Crystal	Symmetry	System	Functional	Volume per atom [Å³ per atom]	experiment
CdMg₆W₃Zn₂	Fmmm, No. 69	-	hybrid DFT (HSE06)	17.3	-
AgBaMg₂Zn	I4mm, No. 107	-	SOGGA	25.1	-
AlN₂Sc	P4/mmm, No. 123	-	hybrid DFT (HSE06)	10.0	-
CMgY₃	Pm3̄m, No. 221	+2% [110] uniaxial strain	r2SCAN-L	24.8	-
Cu₃Li	Pmm2, No. 25	-	AM05	11.6	-
tungsten triselenide	Pm3̄m, No. 221	under biaxial strain of +0.8% in the (001) plane	hybrid DFT (HSE06)	29.7	-
InY₄Zn	P4/mmm, No. 123	-	hybrid DFT (HSE06)	28.0	-
cobalt(III) phosphate	C2/m, No. 12	-	rVV10	9.7	-
AuCu₂Zn	I4̄m2, No. 119	-	DFT (PBEsol)	13.3	-
Rb2NaZrOF5	I4mm	-	AM05	17.2	-
Co₄PtSc₅	P4/mmm, No. 123	-	hybrid DFT (HSE06)	16.7	-
zirconium(IV) telluride	R3̄m, No. 166	-	rVV10	31.8	-
GeIr	P6₃/mmc, No. 194	-	DFT (PBEsol)	16.0	GeIr (Pnma): volume = 15.37 Å³/atom (diffraction)
Cu2YGaSe4	I-42m	-	DFT (r2SCAN)	24.0	-
Sn2Hg3Se2Te3	R3m	-	PET-OMat-S (machine-learned potential)	28.7	-
Ge₄PbSi	Cc, No. 9	-	PET-OMat-S (machine-learned potential)	25.9	-
berndtite (tin(IV) sulfide)	P3̄m1, No. 164	+1.6% [112̄0] uniaxial strain	r2SCAN+D3(BJ)	23.1	-
LaOsSi₃	I4mm, No. 107	-	WC	18.1	-
Al₂GaN₃	Imm2, No. 44	pressure: 12 GPa	DFT (r2SCAN)	10.2	-
GeSi3	C2/m	-	r2SCAN+rVV10	20.6	-
CuSn₂	Pnnm, No. 58	-	AM05	21.7	-
Cd₂HgSn₂Te₅	Imm2, No. 44	-	HISS	29.3	-
InAlPAs	R3m	+1% biaxial strain in the (0001) plane	GFN1-xTB (tight binding)	23.9	-
WVS3Se	P3m1	-	HSE06+D3(BJ)	17.1	-